crystal  symmetry  system  experimental value  theory  remark  result
tetragonal Sr5Au2O8  I4/mmm  -  Sr5Au2O8 (F222): volume 14.97 Å³/atom (diffraction)  r²SCAN  -  volume 15 Å³/atom
tetragonal ZrPdIn5  P4/mmm  -  -  r²SCAN+SOC  -  density of states within about 0.4 eV of the Fermi level 0.426 states/eV per atom
In4GaN5  Imm2  neutral In interstitial, 30-atom cell, from the pure elements  -  HSE06  doubtful: it includes the strain energy of another functional's geometry  defect formation energy 6.0 eV
CaCu6As2  P4/mmm  -  -  HSEsol  -  density of states within about 0.4 eV of the Fermi level 0.247 states/eV per atom